1. AsGaO2S [P4mm]: hybrid DFT (HSE06) calculated lowest direct band-gap energy E_dir 2.831 eV, harmonic average of the effective mass of holes over crystal directions 0.537 m_0
2. PtCu15 [P-6m2]: DFT (PBEsol) K0 174 GPa
3. Sc4PtNi2Sn [R-3m]: MACE-MPA-0 (machine-learned potential) min. optical phonon freq. at Γ (imag. as negative) -55.39 cm⁻¹
4. Rb5CuO2Te [P4/mmm]: DFT (PBEsol) K0 22 GPa
5. IrGa2O6 [Pnnm]: DFT (r2SCAN) ΔHf -1.37 eV atom⁻¹
6. α-BeCl2 [Ibam]: r²SCAN+D3(BJ) (remark: doubtful) a-axis length 5.144 Å; vs lab value: a = 5.285, b = 9.807, c = 5.227 Å (diffraction, on the paper's own axes)
7. NbV2S2Se4 [P3m1], ferromagnetic order: rev-vdW-DF2 a-axis length 3.321 Å, c 19.11 Å, density 5.227 g/cc, avg. NN distance rNN 2.488 Å
8. NaLiTa2S4 [P-3m1]: rVV10 K0 84 GPa
9. MnCoIn [I4mm]: HISS net magnetic moment μ 1.85 μ_B/atom
10. Ta5W3 [P4/mmm], under uniaxial strain of -0.8% in the [001] direction: PET-OMAD-S (machine-learned potential) volume per atom 16.8 A^3/atom
11. Rh3Ni5 [I-4m2]: MACE-MPA-0 (machine-learned potential) Hill-averaged shear modulus GH 97.18 GPa, Young's modulus (Voigt–Reuss–Hill average) 253.8 GPa, elastic stiffness constant C11 295.6 GPa, elastic stiffness constant C12 178.0 GPa, elastic stiffness constant C13 174.1 GPa, elastic stiffness constant C33 313.8 GPa
12. CaTiCl6 [R-3m]: DFT (PBEsol) average high-frequency dielectric constant 2.611, zero-frequency electronic refractive index (directional average) 1.616, optical anisotropy Δn (ne − no) 0.206
13. Ti3CrTe6 [R-3]: PET-OMat-S (machine-learned potential) Hill-averaged shear modulus GH 34.25 GPa, Young's modulus (Voigt–Reuss–Hill average) 77.45 GPa, elastic stiffness constant C11 78.24 GPa, elastic stiffness constant C12 11.79 GPa, elastic stiffness constant C13 19.12 GPa, elastic stiffness constant C33 59.03 GPa
14. Ti3Pt2NiSi3 [Imm2]: DFT (r2SCAN) volume per atom 16.0 A^3/atom
15. Cu4ZrS4 [I-42m]: hybrid DFT (HSE06) photon energy at which the absorption coefficient reaches 10 μm⁻¹ 3.267 eV, spectral reflectance at 589 nm 24.39 %, n(589 nm) 2.951, k at 589 nm 0.000, n(193 nm) 1.993, k at 193 nm 0.734
16. α-CF4, at 4 GPa: HSE06+D3 (remark: doubtful: two programs disagree under rVV10) volume per atom 10.5 A^3/atom; vs lab value: CF4 (C2/c) at ambient pressure: volume 13.28 Å³/atom (diffraction)
17. MgHg2Pb2Te5 [Imm2]: DFT (r2SCAN) volume per atom 39.7 A^3/atom
18. ZnSiO3 [Ibam], under uniaxial strain of -1% in the [001] direction: DFT (PBEsol) strain energy Es 0.764 meV per atom, uniaxial stress σ (positive in tension) -1.749 GPa
19. W2ReS6 [P-6m2]: r²SCAN+D3(BJ) ΔHf -0.79 eV atom⁻¹
20. ScNbO4 [Cmmm], -0.8% uniaxial strain along [100]: WC calculated electronic band gap 2.18 eV; vs lab value: unstrained ScNbO4 (monoclinic wolframite-type, P2/c): band gap 4.8 eV (powder, UV-vis diffuse reflectance)
21. TaNiB [Cmcm], at 8 GPa: DFT (PBEsol) density of states N(E) averaged over approximately EF ± 0.2 eV 0.338 states/eV per atom
22. Cu2CdSiTe4 [Aem2]: DFT (r2SCAN) θD from the mean sound velocity 199.2 K
23. AuAlGeSe4 [I-4], on the lattice of AuAlSiSe4: DFT (r2SCAN) elastic stiffness constant C33 67.36 GPa, elastic stiffness constant C44 25.74 GPa, isotropic Poisson ratio (VRH) 0.306, vL (polycrystal) 3.531 km/s, transverse sound velocity vt of the polycrystalline aggregate 1.866 km/s, θD from the mean sound velocity 214.6 K
24. Ti3As [Pm-3n]: DFT (r2SCAN) density 5.777 g/cc, avg. NN distance rNN 2.578 Å, a-axis length 5.008 Å, mean Ti-site bond distance (CN = 14) 2.910 Å